{"compound": "NiNp", "space_group": "Fd-3m", "method": "r2SCAN", "E_f [eV per atom]": -0.27}
{"compound": "Cd3Zr", "space_group": "Pm-3m", "method": "r2SCAN", "E_f [eV per atom]": -0.14}
{"compound": "Ca2FeZrO6", "space_group": "P21/c", "method": "r2SCAN+U", "calculated density [g cm⁻³]": 4.53, "density of states at the Fermi level [per eV per atom]": 0.155}
{"compound": "TaKSe3", "space_group": "Pna2_1", "method": "r2SCAN", "E_f [eV per atom]": -1.11}
{"compound": "NaLi3Cu2N2", "space_group": "Pmm2", "method": "HSE06", "E_f [eV per atom]": -0.16}
{"compound": "RhCoF6", "space_group": "R-3", "method": "r2SCAN", "modulus of rigidity (G) [GPa]": 38, "elastic modulus (E) [GPa]": 90}
{"compound": "CoFe3B4", "space_group": "Pm", "method": "PBE", "E_f [eV per atom]": -0.37}
{"compound": "V4IrPtB4", "space_group": "Pmmm", "method": "r2SCAN", "volume per atom [Å³/atom]": 10.2}
{"compound": "HgSrO2", "space_group": "R-3m", "method": "PBE", "volume per atom [Å³/atom]": 20.9, "lab value": "HgSrO2 (P3221): volume 20.14 Å³/atom (diffraction)"}
{"compound": "Pt3Th7", "space_group": "P6_3mc", "method": "r2SCAN", "net spin moment [μ_B/atom]": 0.00}
{"compound": "HfSrN2", "space_group": "P4/nmm", "method": "PBE", "calculated E_gap [eV]": 1.56}
{"compound": "HgAgRbTe2", "space_group": "I-4m2", "method": "r2SCAN", "calculated density [g cm⁻³]": 6.58, "ΔE vs. competing phases [meV/atom]": 28, "cohesive energy [eV per atom]": 2.25}
{"compound": "HgAg2S2", "space_group": "Pnnm", "method": "r2SCAN+D4", "volume per atom [Å³/atom]": 22.8, "lab value": "HgAg2S2 (P21/c): volume 20.34 Å³/atom (diffraction)"}
{"compound": "In2ZrF6", "space_group": "Pnnm", "method": "PBE", "calculated density [g cm⁻³]": 2.94, "ΔE vs. competing phases [meV/atom]": -24, "cohesive energy [eV per atom]": 4.83}
{"compound": "Na2CdO2", "space_group": "I41/acd", "method": "r2SCAN", "E_f [eV per atom]": -0.97}
{"compound": "Cu4Na3O8", "space_group": "P-1", "method": "r2SCAN", "calculated density [g cm⁻³]": 4.15, "ΔE vs. competing phases [meV/atom]": 53, "cohesive energy [eV per atom]": 3.75, "density of states at the Fermi level [per eV per atom]": 0.34}
{"compound": "RbPdCrF6", "space_group": "F-43m", "system": "transition: Curie", "method": "r2SCAN fit to orders", "Weiss temperature θ from a fit to spin-configuration energies [K]": 203, "spin-wave bandwidth from exchange constants fitted to magnetic orderings [meV]": 110, "spin-wave stiffness D from energy mapping [meV Å²]": 84}
{"compound": "Ir4U3Ge4", "space_group": "Immm", "method": "r2SCAN", "volume per atom [Å³/atom]": 18.2}
{"compound": "GaP3O9", "space_group": "Cc", "method": "G0W0@r2SCAN, before the exciton", "calculated G₀W₀ quasiparticle gap (excitonic effects neglected) [eV]": 8.98}
{"compound": "AlLa3", "space_group": "Pnma", "method": "r2SCAN", "E_f [eV per atom]": -0.16}
{"compound": "Ga2RuEu", "space_group": "Cmcm", "method": "r2SCAN", "calculated density [g cm⁻³]": 8.28, "cohesive energy [eV per atom]": 3.98, "density of states at the Fermi level [per eV per atom]": 0.723}
{"compound": "Na6C4N4", "space_group": "C2/m", "method": "r2SCAN", "volume per atom [Å³/atom]": 13.5}
{"compound": "Co2LiO4", "space_group": "C2/c", "method": "HSE06", "Heyd–Scuseria–Ernzerhof (HSE06) energy gap E_g [eV]": 2.57}
{"compound": "SiB2O5", "space_group": "I-4", "method": "r2SCAN", "calculated density [g cm⁻³]": 1.09, "ΔE vs. competing phases [meV/atom]": 66, "cohesive energy [eV per atom]": 6.56}